First-principles data

Mn2V2O7 (space group P-1), neutral V-on-Mn antisite, 66-atom cell; HSE12 (remark: doubtful); calculated largest energy gap near the Fermi level 1.658 eV; vs experimental value: undoped Mn2V2O7 (beta, monoclinic thortveitite-like, C2/m): band gap 1.75 eV (powder, UV-vis diffuse reflectance)
Mo2Rh2Pt5 (space group C2/m); GGA-PBEsol; average volume per atom 15 Å^3/atom